Simulation summary

derived from AMSET without the carriers' screening of phonons (r2SCAN's bands fitted to HSE06's, with spin-orbit coupling), and from the phonons' Boltzmann equation (r2SCAN+rVV10) predicts that ordered In0.75Al0.25P in P-43m, no. 215 has a peak figure of merit with holes at 900 K for the lattice scaled from 300 K of 0.395. DFT (r2SCAN) gives Sc4AsSe3 in I4/mmm a density of 5.00 g/cm³, an energy above competing phases of 11 meV/atom, a cohesive energy of 5.11 eV/atom and a states at Fermi level of 0.45 per eV per atom. r2SCAN+U gives Sr9Ni7O21 in R-3c, no. 167 a calculated band gap of 1.55 eV. r2SCAN+rVV10 gives the (100) surface plane of beta-cadmium indium selenide in I-4, no. 82 an ionization potential of 6.13 eV. linear response in r2SCAN predicts that CaIrSn in Pnma, no. 62 has an electron-phonon coupling λ of 0.40. r2SCAN+rVV10 gives potassium plumbate in Cmc2_1, no. 36 a density of 5.08 g/cm³, an energy above competing phases of 46 meV/atom and a cohesive energy of 3.67 eV/atom. self-consistent phonons (a learned potential corrected by r2SCAN, on DFT's structure as the potential relaxed it when warm) gives Sc2SbS in R-3m, no. 166 (temperature: 300) a lowest static frequency in the superlattice at 300 K by SCPH in a potential corrected to r2SCAN of 65 cm⁻¹, a static frequency of the softest mode that doubles the cell at 300 K by SCPH in a potential corrected to r2SCAN of 76 cm⁻¹, a static frequency of the lowest optical mode at Γ at 300 K by SCPH in a potential corrected to r2SCAN of 165 cm⁻¹, an anharmonicity σ, with zero-point motion, at 300 K by SCPH in a potential corrected to r2SCAN of 0.22, a volume at 300 K by SCPH in a potential corrected to r2SCAN of 21.57 Å³ per atom and a vibrational free energy at 300 K by SCPH in a potential corrected to r2SCAN of -13.1 meV per atom. r2SCAN+D4 gives BiTeBr in P3m1 a shear modulus of 12 GPa and a Young's modulus of 29 GPa. DFT (r2SCAN) predicts that B2 TiRu in Pm-3m, no. 221 has a formation energy of -0.84 eV/atom. When TiRu (Pm-3m) is measured, the formation enthalpy is -154 kJ/mol (by calorimetry). TASK gives CdBeSe2 in Pna2_1, no. 33 a calculated excess of the least direct gap over the band gap in TASK of 0.00 eV. r2SCAN+U+rVV10 gives langasite-type Sr3Fe3SbSi2O14 a volume of 13.3 Å³/atom. derived from Berry phases under strain for piezoelectricity (r2SCAN+rVV10, with HSE06's ε∞) predicts that defect chalcopyrite manganese gallium selenide has a sensing figure of a clamped film of 1.5 GV/m. Boltzmann equation in r2SCAN+rVV10, with Ge's mass set to 118.7 predicts that 1T-GeS2 in P-3m1 (temperature: 300, mass of: Ge, mass: 118.7) has a mean lattice thermal conductivity at 300 K by the Boltzmann equation in r2SCAN, with one element's mass changed of 7.70 W/(m K), a lattice thermal conductivity in its best direction at 300 K by the Boltzmann equation in r2SCAN, with one element's mass changed of 10.60 W/(m K), a lattice thermal conductivity in its worst direction at 300 K by the Boltzmann equation in r2SCAN, with one element's mass changed of 1.89 W/(m K), a ratio of the best direction's lattice thermal conductivity to the worst's at 300 K by the Boltzmann equation in r2SCAN, with one element's mass changed of 5.62, a mean lattice thermal conductivity with one isotope of each element at 300 K by the Boltzmann equation in r2SCAN, with one element's mass changed of 7.83 W/(m K) and a mean width of the phonons, as a share of their frequency, at 300 K by the Boltzmann equation in r2SCAN, with one element's mass changed of 2.90 %. Meep, on r2SCAN predicts that LuHgIn in P6_3mc, no. 186 (gap: HSE06) has a mask's difference in best focus between two pitches of 15.7 nm and a contrast of the mask's dense lines of 92.5 %. r2SCAN, Reuss's bound at 300 K gives MnP-type NiSi in Pnma a Reuss bulk modulus at 300 K by r2SCAN of 171.0 GPa. In the lab, it shows a bulk modulus of 165 GPa (powder, 300 K, synchrotron X-ray diffraction in a diamond anvil cell). Boltzmann equation in the hybrid HSE06 predicts that Y2HfO5 in Cmcm has a share of the lattice thermal conductivity that is tunnelling between modes at 300 K by the Boltzmann equation in HSE06 of 3.00 %, a ratio of the best direction's lattice thermal conductivity to the worst's at 300 K by the Boltzmann equation in HSE06 of 1.58, a lattice thermal conductivity in HSE06 at 300 K in the worst direction of 8.10 W/(m K), a mean width of the phonons, as a share of their frequency, at 300 K by the Boltzmann equation in HSE06 of 1.60 % and a mean lattice thermal conductivity at 300 K by the Boltzmann equation in HSE06 of 10.96 W/(m K). r2SCAN+rVV10 predicts that cubic aluminum antimonide has a lattice thermal conductivity along a at 300 K by the Boltzmann equation in r2SCAN of 56.30 W/(m K), a lattice thermal conductivity along b at 300 K by the Boltzmann equation in r2SCAN of 56.30 W/(m K), a lattice thermal conductivity along c at 300 K by the Boltzmann equation in r2SCAN of 56.30 W/(m K), a free path beyond which half of the heat is carried at 300 K by the Boltzmann equation in r2SCAN of 322.8 nm, a mean lattice thermal conductivity with one isotope of each element at 300 K by the Boltzmann equation in r2SCAN of 58.70 W/(m K) and a share of the heat-carrying phonons' scattering that is by four-phonon collisions at 300 K by the Boltzmann equation in r2SCAN of 21.0 %. As measured, it has a thermal conductivity of 57 W/(m K) (zincblende, 298 K) and a thermal conductivity of 60 W/(m K) (298 K, undoped). hybrid DFT (HSE06) gives brookite (titania) a formation energy of -3.19 eV/atom. In the lab, it shows a formation enthalpy of -3.254 eV/atom (brookite, 298 K). DFT (r2SCAN) gives HfTa2AlC2 in P6_3/mmc, no. 194 a shear modulus of 155 GPa and a Young's modulus of 375 GPa. AMSET without the carriers' screening of phonons (r2SCAN's bands fitted to HSE06's, with spin-orbit coupling) predicts that half-Heusler LiAlSi has a share of polar phonons in the pure crystal's scattering of electrons at 600 K of 78 %, a ratio of the best axis's peak power factor with electrons at 600 K by AMSET to the worst axis's at that doping of 1.0, a peak power factor with electrons at 600 K by AMSET along the best axis of 41.4 μW/(cm K²), a conductivity with 10¹⁹ electrons per cm³ at 600 K by AMSET of 257 S/cm and a mobility with 10¹⁹ electrons per cm³ at 600 K by AMSET of 160 cm²/(V s). r2SCAN+rVV10 gives the (0001) surface of ilmenite-type MgGeO3 in R-3 an ionization potential of 5.83 eV. DFT (r2SCAN) predicts that MgMnSi in P4/nmm, no. 129 has a largest atomic moment of 3.30 μB, a magnetisation of 0.00 T, a size of the spin polarisation at Fermi level of 0.00 % and a lead of parallel spins over the best other order of -76 meV per magnetic atom. Boltzmann equation in r2SCAN predicts that zinc nitride in Ia-3, no. 206 has a share of the lattice thermal conductivity that is tunnelling between modes at 300 K by the Boltzmann equation in r2SCAN of 25.02 %, a ratio of the best direction's lattice thermal conductivity to the worst's at 300 K by the Boltzmann equation in r2SCAN of 1.00, a lattice thermal conductivity in its worst direction at 300 K by the Boltzmann equation in r2SCAN of 2.90 W/(m K), a mean width of the phonons, as a share of their frequency, at 300 K by the Boltzmann equation in r2SCAN of 4.31 %, a mean lattice thermal conductivity at 300 K by the Boltzmann equation in r2SCAN of 2.90 W/(m K) and a mean lattice thermal conductivity in r2SCAN at 300 K in grains of 20 nm of 1.6 W/(m K). r2SCAN+rVV10 predicts that the (001) surface plane of Cu3SiTe4 in I-42m, no. 121 has a surface energy of 0.50 J/m2. DFT (r2SCAN) gives HfPd6Sn in P4/mmm a bulk modulus of 178 GPa. DFT (r2SCAN) gives Sc3Ni2 in I4/mmm, no. 139 a phonon-limited resistivity at 300 K along the best direction in r2SCAN of 23.53 μΩ cm, a ratio of the highest to the lowest resistivity by direction in r2SCAN of 1.16, a phonon-limited resistivity at 77 K by Ziman's formula of 4.70 μΩ cm, a rise of the phonon-limited resistivity with temperature at 300 K in r2SCAN of 0.350 % per K, a Drude lifetime of the electrons at 300 K in r2SCAN of 8.9 fs and a plasma energy in r2SCAN of 4.72 eV. DFT (r2SCAN) predicts that the (11-23) surface plane of Hf2Ta2Al3 in P6/mmm, no. 191 has a work function of 3.95 eV. DFT (r2SCAN) predicts that the (11-20) surface plane of Fe2Co3Ge in P-3m1, no. 164 has a work function of 4.80 eV. Boltzmann equation in r2SCAN+U predicts that LaCrSbO6 in Cc, no. 9 has a share of the lattice thermal conductivity that is tunnelling between modes at 300 K by the Boltzmann equation in r2SCAN+U of 7.83 % and a mean width of the phonons, as a share of their frequency, in r2SCAN+U at 300 K of 1.8 %. DFT (r2SCAN) gives Na3WN3 in Cc an electronic permittivity by r2SCAN of 4.21. DFT (r2SCAN) gives the (201) surface plane of KAu3Cd2 in Cmcm, no. 63 a work function of 3.82 eV. G₀W₀@r2SCAN (with r2SCAN's spin-orbit coupling added) predicts that BiScO4 in P2_12_12, no. 18 has a calculated least direct gap by G0W0 with spin-orbit coupling of 2.49 eV and a calculated excess of the least direct gap over the band gap by G0W0 with spin-orbit coupling of 0.00 eV.